Calculated properties

Q: What does r2SCAN+D4 give for Ga₃AlAs₃P (space group Amm2)?
A: The ΔHf is -0.49 eV atom⁻¹.

Task: estimate the PW91 result for Pt₂Al₃ (space group P3̄m1).
Answer: mean density of states in a window of roughly ±0.2 eV centred on EF 0.177 states/eV per atom

Q: What does MACE-MPA-0+D3(BJ) (machine-learned potential) give for Bi₂Te₃ (space group R3̄m)?
A: The compression modulus is 40 GPa.
Experiment gives Bi2Te3 (R-3m) a bulk modulus of 28.1 GPa (powder, equation-of-state fit below 3.2 GPa).

Q: What does DFT-LDA give for Co₂AgPd₂Si₅ (space group P4mm)?
A: The mean density of states in a window of roughly ±0.2 eV centred on EF is 0.518 states/eV per atom.

Task: estimate the DFT (PBEsol) result for Al₄SbAs₃ (space group P4̄3m) (+2.25% isotropic strain within the (001) plane).
Answer: V/N 24.9 Å³/atom

Q: What does PET-OMat-S (machine-learned potential) give for In₂B₂N₃As (space group Pmm2)?
A: The ΔHf is 0.09 eV atom⁻¹.

Task: estimate the DFT (PBEsol) result for SrCoO₃ (space group Pm3̄m) (constrained to the CaCoO₃ lattice).
Answer: mean density of states in a window of roughly ±0.2 eV centred on EF 0.644 states/eV per atom, spin polarisation in the vicinity of the Fermi level -75.57 % and maximum local spin moment 1.746 μ_B
Measurements on SrCoO3 (cubic perovskite, Pm-3m) find an ordered moment of 2.5 μB (single crystal, for Co, high-pressure synthesis).

Task: estimate the GFN1-xTB (tight binding) result for B₃N₂P (space group P6̄m2) (remark: doubtful: it relaxed to a cell whose proportions differ from the given one's by over 8%).
Answer: theoretical E_gap 0.49 eV

Q: What does WC give for FePd (space group R3̄m) (-1% isotropic strain within the (101̄0) plane)?
A: The theoretical E_gap is 0.00 eV.

Task: estimate the PBE+D3(BJ) result for Sn₂S₃Se (space group P2₁/m) (-2.25% isotropic strain within the (001) plane).
Answer: maximum distance from Se to its first-shell neighbors 2.683 Å and strain perpendicular to the (001) plane 1.978 %

Q: What does DFT-LDA give for cubic CaF₂?
A: The total (electronic + ionic) dielectric constant is 7.3.
As measured, it has a static permittivity of 6.76 (fluorite, at 1 MHz).

Task: estimate the DFT (PBEsol) result for CsAg₂I₃ (space group Cmcm).
Answer: reciprocal of the direction-averaged inverse hole effective mass 0.781 m_e, Hill-averaged shear modulus GH 5.36 GPa, Young's modulus (Voigt–Reuss–Hill average) 13.90 GPa, Poisson's ratio (Hill) 0.296 and polycrystalline longitudinal sound velocity 1.880 km s⁻¹